Simulation summary

Pr2ZnTiO6 [Fm-3m] was studied in PET-OMat-S (machine-learned potential) (remark: without LO-TO splitting), where its highest zone-center phonon frequency equals 805 cm⁻¹.

As measured, GaP (F-43m) has a band gap of 2.24 eV (300 K). Within PBE+D3(BJ), 3C-GaP is found to have a computed band gap of 1.64 eV.

Within PET-OMat-S+D3(BJ) (machine-learned potential), SnSi7C8 [R3m] is found to have a lowest optical phonon at the zone centre (negative if imaginary) of 79.55 cm⁻¹.

In experiments on CaCl2 (Pnnm), the formation enthalpy is -795.7 kJ/mol (298 K, experimental value from the JANAF tables). hydrophilite (CaCl₂) was studied in DFT-PBEsol, where its formation energy equals -2.44 eV per atom.

Experimentally, unstrained SiC (24R, R3m) has a band gap of 2.73 eV (8 K, exciton energy gap). Within DFT-PBEsol, 24R-SiC ((0001)-plane biaxial strain: +1.5%, cell clamped out of plane) is found to have a computed band gap of 1.54 eV.

orthorhombic EuFe₂Al₁₀ [Cmcm] was studied in PBE+U, where its largest spin moment on one atom equals 6.680 μB.

Within DFT-PBEsol, orthorhombic Ta₂CuAl [Pmmm] is found to have a density of states within about 0.2 eV of the Fermi level of 0.533 states/eV per atom and a mean Fermi velocity of 4.119 10⁵ m/s.

monoclinic Sr₄Ni₉O₁₇ [C2] was studied in DFT-r2SCAN, where its net magnetic moment equals 0.47 μB per atom.

Within PET-MAD-S 1.6 (machine-learned potential), InAlSb2 [P-4m2] (-1.5% biaxial strain in the (001) plane) is found to have an energy relative to the unstrained cell of 2.888 meV/atom and a mean in-plane stress, positive in tension of -0.969 GPa.

tetragonal ZrSi₄GeN₈ [I-4] ((001) plane strained biaxially by -0.8%) was studied in DFT-r2SCAN, where its energy relative to the unstrained cell equals 1.164 meV/atom and its mean in-plane stress, positive in tension equals -2.005 GPa.

A two-dimensional structure of NbTe₂ was studied in SevenNet-l3i5 (machine-learned potential) (remark: without LO-TO splitting), where its highest zone-center phonon frequency equals 187 cm⁻¹.

monoclinic Mo₄SSe₇ [Pm] was studied in r2SCAN+D3(BJ), where its volume equals 20.1 Å³ per atom.

Within MACE-MPA-0 (machine-learned potential), orthorhombic Au₂Ag₃In₃ [Pmm2] (remark: without LO-TO splitting) is found to have a highest zone-center phonon frequency of 135 cm⁻¹.

Within DFT-PBEsol, PtIrGeSi [Pm] is found to have a density of 13.45 g/cm³, a mean distance to the nearest neighbour of 2.435 Å, a lattice constant a of 5.503 Å, a lattice constant b of 3.595 Å, a lattice constant c of 6.090 Å and a β of the conventional cell of 90.17 °.

Within DFT (LDA), tetragonal Fe₂Co₂Ni [I4mm] (remark: doubtful) is found to have a net magnetic moment of 0.48 μB per atom.

A sheet of Sn3GeSSe7 was studied in DFT-PBE (remark: doubtful), where its electron affinity equals 5.48 eV.

trigonal Bi₄NI [P3m1] was studied in rev-vdW-DF2, where its density of states within about 0.4 eV of the Fermi level equals 0.358 states/eV per atom.

trigonal Cu₂SSe [P3m1] (uniaxial [11-20] strain of -1.5%) was studied in DFT (LDA), where its density of states within about 0.4 eV of the Fermi level equals 0.326 states/eV per atom.

Within DFT-PBE, a two-dimensional structure of Ge₂MoCrTe₆ (in-plane strain: +2%, biaxial) is found to have an electron affinity of 4.78 eV.

Within PET-OMAD-S+D3(BJ) (machine-learned potential), InSbSe2Te [R3m] is found to have a volume of 25.6 Å³ per atom.

Within DFT (LDA), orthorhombic BaSrTi₂O₆ [Amm2] (uniaxial [001] strain of -1.5%) (remark: doubtful) is found to have a hole mass (harmonic mean over directions) of 1.173 m_e.

Within DFT-PBE, perovskite LaLuO₃ (uniaxial [010] strain of -3%) is found to have a lattice constant a of 6.058 Å, a lattice constant b of 8.147 Å, a lattice constant c of 5.872 Å, a density of 8.293 g/cm³, a mean distance to the nearest neighbour of 2.229 Å and a shortest distance from Lu to its first shell of neighbours of 2.183 Å.

tetragonal BaAl₂ZrO₆ [P4/mmm] was studied in SevenNet-l3i5 (machine-learned potential), where its elastic constant C44 equals 120.0 GPa, its Poisson's ratio (Hill average) equals 0.261, its longitudinal speed of sound in a polycrystal equals 7.491 km/s, its transverse speed of sound in a polycrystal equals 4.258 km/s and its elastic Debye temperature equals 638.2 K.

orthorhombic Sn₂ZrSiO₆ [Amm2] (keeping the Ge₂ZrSiO₆ lattice) was studied in DFT-r2SCAN, where its hole mass (harmonic mean over directions) equals 0.464 m_e.